DFT results

Crystal & Symmetry & System & measured & Theory & Result \\
\hline
Ba$_{2}$RuTaO$_{6}$ & Fm$\bar{3}$m, #225 & - & - & DFT (LDA) & magnetic moment 0.1 μB per atom \\
In$_{2}$BiF & P4/nmm, #129 & (001) plane strained biaxially by -1.6% & - & r2SCAN+rVV10 & computed band gap 0.0 eV \\
Ga$_{2}$AlP$_{3}$ & P3m1, #156 & (0001) plane strained biaxially by -1% & - & HSE06@PBE & computed smallest direct gap 2.975 eV \\
B3 magnesium monoxide & - & - & MgO (Fm-3m): Young's modulus = 294 GPa; MgO (periclase, Fm-3m): shear modulus = 131 GPa (298 K, isotropic aggregate (VRH)) & DFT-PBE & shear modulus (Hill average) 47.17 GPa; Young's modulus (Hill average) 124.5 GPa; elastic constant C11 143.3 GPa; elastic constant C12 101.4 GPa; elastic constant C44 80.50 GPa \\